Calculated properties

| Crystal | Symmetry | Case | Functional | Computed band gap [eV] | measured |
|---|---|---|---|---|---|
| Sn2Cd2S3Se | Pmm2 | on the lattice of Pb2Cd2S3Se | PBEsol | 0.46 | - |
| LaNiCuSi$_{2}$ | P4/nmm | biaxially strained by +1.5% in the (001) plane | rSCAN | 0.00 | - |
| Sc4CGa2 | I4/mmm | on the lattice of Y4CGa2 | HSE06 | 0.00 | - |
| KZn2I5 | C2 | - | HISS+SOC | 4.09 | - |
| Ti4Pd | I4/mmm | - | r2SCAN | 0.00 | - |
| BaPtGe$_{2}$ | R$\bar{3}$m | lattice fixed to that of BaNiGe$_{2}$ | TM | 0.00 | - |
| GeTe$_{2}$ | P4$_{1}$2$_{1}$2 | - | evGW@r2SCAN | 1.29 | GeTe2 (cubic): optical gap = 0.7 eV (film, annealed at 200 °C, crystallised, some Te-Te bonds, Tauc plot) |
| Na$_{2}$AgTl$_{3}$S$_{6}$ | C2/m | +2.25% biaxial strain in (001), no Poisson relaxation | HSE06 | 0.87 | - |
| V$_{6}$Ru$_{7}$ | R$\bar{3}$m | +0.75% [0001] uniaxial strain | r2SCAN | 0.00 | - |
| MgGeS$_{3}$ | C2/c | - | r2SCAN0 | 3.44 | - |
| Ni$_{2}$AgCu$_{5}$ | Pmm2 | - | TASK | 0.00 | - |
| Kr | Im$\bar{3}$m | P = 2 GPa | HSE06+D3 | 8.83 | Kr (Fm-3m) at ambient pressure: band gap = 11.59 eV |
| InGaNSb | P3m1 | - | PBEsol | 0.00 | - |
| Pt$_{7}$NiGe$_{4}$ | C2/m | - | HSE03 | 0.00 | - |
| Ca2Pt2In | C2/c | +1.5% biaxial strain in the (100) plane | HSE06 | 0.00 | - |
| NiFe$_{8}$Pt | Cmmm | - | PBEsol | 0.00 | - |